Simulation summary

compound, space group, case, method, remark, result, experiment
B1 P1 S4, No. 82, -, PBE0@PBE, -, calculated smallest direct gap 3.981 eV, "B1 P1 S4 (alloy, Ibam): band gap = 3.3 eV (UV-vis-NIR spectroscopy)"
rock-salt AgCl, -, pressurized to 6 GPa, GFN1-xTB (tight binding), -, volume 20.1 Å³ per atom, AgCl (Fm-3m) at ambient pressure: volume = 21.33 Å³/atom (diffraction)
PbFCl-type PbFI, -, -, PBEsol, -, volume 26.2 Å³ per atom, "volume = 26.33 Å³/atom (293 K, diffraction)"
Mg3ZnO4, P4/mmm, -, HSE06, -, calculated smallest direct gap 5.308 eV, -
F6 K1 Mg2 Rb1, No. 225, -, PBE, doubtful, hole mass (harmonic mean over directions) 2.655 m_e, -
C3 Ti2 Zr1, No. 164, -, PBEsol, -, resistivity from phonons at 300 K (in the basal plane) 15.46 μΩ cm; resistivity from phonons at 300 K (along c) 13.58 μΩ cm; electron-phonon coupling constant λ 0.198; electrons' mean free path at 300 K 19.85 nm, -
AlBAs2, P-4m2, on the lattice of GaBAs2, PBEsol, -, mean distance to the nearest neighbour 2.208 Å; mean distance from the Al site to its 4 nearest neighbours 2.394 Å, -
Ga1 Pt1, No. 198, -, PBEsol, -, formation energy -0.66 eV per atom, "formation enthalpy = -115 kJ/mol (give or take 0.024, by direct synthesis calorimetry)"
zinc-blende GaAs, No. 216, "(001) biaxial strain, ε = -1.5%", HSE06@PBE, -, calculated smallest direct gap 1.332 eV, "unstrained GaAs (sphalerite, F-43m): band gap = 1.42 eV (298 K)"
wurtzite AlN, -, -, LDA, -, bulk modulus 212 GPa, bulk modulus = 211 GPa
β-Sn, -, "(001) biaxial strain, ε∥ = +4.5%, ε⊥ = 0", PBE, -, "Drude plasma energy (along c) 7.836 eV; resistivity times mean free path, ρλ (mean over directions) 8.447 10⁻¹⁶ Ω m²; resistivity times mean free path, ρλ (in the basal plane) 7.842 10⁻¹⁶ Ω m²; resistivity times mean free path, ρλ (along c) 9.990 10⁻¹⁶ Ω m²", -
Ge1 N2 Zn1, No. 166, "(0001) biaxial strain, ε = -2.4%", PBEsol, -, lattice constant a 2.883 Å; lattice constant c 15.22 Å; density 7.548 g/cm³; mean distance to the nearest neighbour 2.050 Å; shortest distance from Ge to its first shell of neighbours 2.003 Å; longest distance from Ge to its first shell of neighbours 2.003 Å, -
Cu1 In1 Te2, No. 122, -, PET-OMAD-S (machine-learned potential), -, volume 29.7 Å³ per atom, volume = 29.33 Å³/atom (diffraction)
ScGaN2, R3m, -, PBE, doubtful: it includes the strain energy of another functional's geometry, formation energy -0.96 eV per atom, -
tetragonal CaC2, -, +1.5% axial strain in the [110] direction, PET-OMAD-S (machine-learned potential), -, "energy relative to the unstrained cell 1.093 meV/atom; uniaxial stress, positive in tension 1.454 GPa", -
C3 Nb2 Ta1, No. 164, -, AM05, -, volume 11.1 Å³ per atom, -
Cu2 Ge1, No. 129, fixed Cu2Sb cell, PBEsol, -, mean distance to the nearest neighbour 2.588 Å; mean distance from the Ge site to its 9 nearest neighbours 2.708 Å, -
Al1 As3 Ga2, No. 119, -, PET-MAD-S 1.6 (machine-learned potential), -, volume 22.9 Å³ per atom, -
Al1 In2 N3, No. 164, -1.2% axial strain in the [0001] direction, PBEsol, -, hole mass (harmonic mean over directions) 0.690 m_e; shear modulus (Hill average) 120.3 GPa; Young's modulus (Hill average) 302.5 GPa; elastic constant C11 369.2 GPa; elastic constant C12 137.7 GPa, -
CsCl-type MgPd, -, "(001) biaxial strain, ε = -1%", RPBE, -, calculated band gap 0.00 eV, -
antifluorite Li2Te, -, pressurized to 3 GPa, PBEsol, -, bulk modulus 39 GPa, -
KYSe2, R-3m, -, LDA, -, calculated smallest direct gap 2.459 eV, -
marcasite-type RuP2, -, -, PBE0, -, calculated band gap 1.82 eV, "optical gap = 0.8 eV (300 K, direct)"
Br3 Cl1 Na4, No. 221, -, PET-OMAD-S (machine-learned potential), -, transverse speed of sound in a polycrystal 2.061 km/s; elastic Debye temperature 232.5 K, -